DFT results

| compound | space group | system | functional | remark | result | expt. |
|---|---|---|---|---|---|---|
| C49 TiSi2 | Cmcm | - | DFT (r2SCAN) | - | unit cell dimension a 3.529 Å; length of lattice vector b 13.53 Å; c lattice constant 3.565 Å; density 4.059 g/cc; mean nearest-neighbor separation 2.489 Å; smallest interatomic separation 2.378 Å | density = 3.85 g/cm³ (C49, X-ray); TiSi2 (Cmcm): a = 3.55, b = 13.49, c = 3.55 Å (film, X-ray diffraction, on the paper's own axes) |
| Al₄InSb₅ | Cm | Sb-site S (site 2 of 5), 1/15 substitution | DFT (r2SCAN) | doubtful | ΔE_sub 0.17 eV | - |
| dolomite-type C₂CdMgO₆ | - | Mg-site Ga, 1/4 substitution | DFT (PBE) | - | calculated largest eigenvalue gap in the neighborhood of the Fermi level 3.057 eV; calculated ε(lowest unoccupied) − ε(highest occupied) 0.000 eV | - |
| Al₃B₅N₈ | Cm | neutral B vacancy defect (site 4 of 5), 32-atom supercell | DFT (LDA) | doubtful: the moment doesn't fit the electron count, so bands are partly filled on this k-mesh | calculated largest eigenvalue gap in the neighborhood of the Fermi level 2.336 eV; calculated ε(lowest unoccupied) − ε(highest occupied) 0.000 eV | - |
| WNb2 | P-3m1 | neutral H interstitial, under +1% of biaxial strain in the (0001) plane ({111} on the underlying cubic axes), 27-atom cell, W-rich | PET-MAD-S 1.6 (machine-learned potential) | - | E_f -0.19 eV | - |
| (11-20)-oriented tungsten dinitride surface | P-6m2 | 5.8-Å-thick slab | DFT (PBEsol) | - | calculated band gap 0.00 eV | - |
| MgCdF4 | P4/mmm | neutral Mg-on-Cd antisite, 24-atom cell, from the pure elements | DFT (PBE) | - | E_f -3.50 eV | - |
| Cr₂NbO₈Ta | Imm2 | - | DFT (PBEsol) | doubtful | m_e* 1.01 mₑ | - |
| Ag₃AsCa₃P₂ | P-62m | - | DFT (PBEsol) | - | lowest zone-center optical phonon frequency (negative if imaginary) 82.65 cm^-1 | - |
| AgAuBa₂Bi₂ | P-6m2 | neutral Bi-on-Au antisite defect, 24-atom supercell | DFT (LDA) | - | mean outward relaxation of the nearest neighbours around the defect 0.230 Å; largest host-atom relaxation distance 0.230 Å | - |
| (100)-oriented Ge₅Sn surface | I-4m2 | 6.2 Å layer with hydrogen surface passivation | DFT (PBEsol) | - | slab thickness between the outermost non-H nuclei 4.147 Å; smallest separation between two non-hydrogen atoms 2.439 Å | - |
| CGa₄ | R-3m | neutral Li interstitial, supercell of 30 atoms, under gallium-rich conditions | PET-MAD-S 1.6 (machine-learned potential) | - | E_f -0.92 eV | - |
| wurtzite aluminum arsenide | - | - | HSEsol | - | calculated largest eigenvalue gap in the neighborhood of the Fermi level 2.383 eV; calculated ε(lowest unoccupied) − ε(highest occupied) 2.383 eV | AlAs (zincblende, F-43m): band gap = 2.13 eV (300 K, indirect) |
| (10-10)-oriented GaNiTi surface | P-62m | 5.8-Å-thick slab | DFT (r2SCAN) | doubtful: it includes the strain energy of another functional's geometry | surface formation energy 2.39 J/m² | - |
| Bi2Sb4Se3Te6 | C2/m | sheet, 2 layers | PBE+D3(BJ) | - | mean nearest-neighbor separation 2.989 Å; thickness t measured between outermost atomic centres 17.12 Å; mean interlayer d-spacing 9.908 Å | - |
| (010)-oriented PbSr surface | Cmcm | 6.1-Å-thick slab | PET-MAD-S 1.6 (machine-learned potential) | - | surface formation energy 0.34 J/m² | - |
| (110)-oriented Al₃Au₃Ni₂ surface | P4mm | 9.2-Å-thick slab | DFT (PBEsol) | doubtful | density of electronic states g(E) within roughly 0.2 eV on either side of the Fermi level 0.440 states/eV per atom | - |
| (0001)-oriented hexagonal zinc metatitanate surface | - | 9.2-Å-thick slab | PBE+U | - | E_vac − E_CBM 2.64 eV | - |
| Hf2Ta2S4Te3Se | - | sheet | DFT (PBE) | - | mean nearest-neighbor separation 2.593 Å; thickness t measured between outermost atomic centres 3.845 Å; unit cell dimension a 7.214 Å; length of lattice vector b 12.58 Å; mean separation ⟨d⟩ between selenium and its 3 closest neighbors 2.632 Å; mean separation ⟨d⟩ between tellurium and its 3 closest neighbors 2.846 Å | - |
| (010)-oriented Cd₃S₅Zn₂ surface | Cm | 4.0-Å-thick slab | DFT (PBEsol) | - | valence band maximum below the vacuum level 6.10 eV | - |
| C₆Si₅Sn | P3m1 | neutral Li interstitial, 48-site supercell, all Δμ = 0 relative to the elemental phases | DFT (PBE) | doubtful: it includes the strain energy of another functional's geometry | E_f 2.73 eV | - |
| ReSTe | F-43m | (001) surface, 5.1 Å film | DFT (r2SCAN) | - | E_vac − E_F 4.88 eV | - |
| AsHfI | P3m1 | neutral Hf interstitial, biaxial ε_∥ = -1%, (0001) plane in the ordered lattice's basis, cell size 27 atoms | PBE+D3(BJ) | doubtful | net spin magnetisation per cell 0.150 μB; max. atomic spin moment m_s 0.015 μB | - |
| (110)-oriented FeGa₂Pt surface | P4/mmm | 6.3-Å-thick slab | DFT (PBEsol) | doubtful | density of electronic states g(E) within roughly 0.2 eV on either side of the Fermi level 1.029 states/eV per atom | - |
| Ca₄O₁₂S₃Se | Pm | - | HSE06@PBE | - | calculated band gap 5.50 eV | - |
| (010)-oriented HfSi₄Ti surface | Amm2 | 3.6-Å-thick slab | vdW-DF-C09 | - | E_vac − E_F 4.48 eV | - |
| Bi₂Sb₂Se₃Te₃ | Cm | two-dimensional structure, layer number N = 1 | r2SCAN+D3(BJ)-ATM | - | calculated band gap 1.13 eV | - |
| SSe₃Sn₂ | Pm | - | r2SCAN+D3(BJ) | - | calculated band gap 0.83 eV | - |
| (101)-oriented ThCr2Si2-type As₂BaNi₂ surface | - | 3.8-Å-thick slab | DFT (PBE) | - | E_vac − E_F 4.31 eV | - |
| O₆PbSnTiZr | R3m | - | r2SCAN+rVV10 | - | hole effective mass m_h* harmonically averaged over directions 0.760 mₑ; G_H 47.64 GPa; Young's modulus E in the Hill approximation 128.0 GPa; single-crystal elastic constant C11 246.5 GPa; single-crystal elastic constant C12 120.2 GPa; single-crystal elastic constant C13 76.41 GPa | - |
| S₆Sn₂Zr | C2/m | two-dimensional structure, 2L | rev-vdW-DF2 | - | hole effective mass m_h* harmonically averaged over directions 0.391 mₑ | - |
| (010)-oriented PZT 50/50 surface | Amm2 | 4.0-Å-thick slab | DFT (PBE) | - | mean nearest-neighbor separation 1.984 Å; film thickness t from the outermost nuclear positions 3.619 Å; smallest interatomic separation 1.765 Å | - |